Computed values

LaBiOS2 (P21/m) was studied in r²SCAN+rVV10, where its volume equals 22.9 Å³ per atom. A (112)-oriented surface of ThFe₂SiC (#63) was studied in r²SCAN+rVV10, where its surface energy equals 1.91 J/m². A (101̄0)-oriented surface of WC-type niobium(III) nitride was studied in RPBE, where its adsorption energy of O by RPBE equals -1.645 eV. AgMgGaTe₃ (#122) was studied in r2SCAN, where its density equals 5.11 g/cm³, its energy above competing phases equals 15 meV/atom and its cohesive energy equals 2.94 eV/atom. Within r²SCAN+rVV10, a (301̄)-oriented surface of ordered CdGeAs₁.₅P₀.₅ (#5) is found to have a surface energy of 0.76 J/m². Within r2SCAN, CoIn₂ (#70) is found to have a volume of 18.5 Å³ per atom. Measurements on CoIn2 (Fddd) find a volume of 18.46 Å³/atom (diffraction). Ba₄O₃ (#166) was studied in r²SCAN+rVV10, where its exfoliation energy equals 68.2 meV/Å² and its exfoliation energy without the dispersion term equals 59.6 meV/Å². Within r²SCAN+rVV10, KAg₃TiSe₄ (#215) is found to have a magnetic moment of 0.00 μB per atom. Within G0W0 from r²SCAN, with the vacuum from r²SCAN, the (101) surface of Hf7ZrO16 (I-4m2) (remark: about 0.6 eV more on a face of like energy) is found to have an electron affinity by G0W0 at the most stable face of 2.00 eV and an ionisation energy by G0W0 at the most stable face of 8.68 eV. Within r2SCAN, Lu₇Nb₈VC₁₆ (#2) is found to have a formation energy of -0.64 eV per atom. Within r2SCAN, SRO327 (#68) (remark: the magnetic order is undecided) is found to have a magnetic moment of 0.33 μB per atom. Y₂Si₃ (#44) was studied in r2SCAN, where its bulk modulus equals 83 GPa. Within r2SCAN, a (010)-oriented surface of MnCoB (#69) is found to have a surface energy of 2.56 J/m². Within r2SCAN, a dilute O impurity in B1 titanium(IV) carbide is found to have a heat of solution of O on C's site of -5.59 eV, a heat of solution of O on C's site at saturation of -0.30 eV and a change of volume by one atom of O on C's site of -0.8 Å³. Within HSE06, CsWN2 (Fd-3m) is found to have a theoretical band gap of 0.00 eV. La₃₆NbW₅O₇₂ (#2) was studied in r2SCAN, where its volume equals 16.0 Å³ per atom.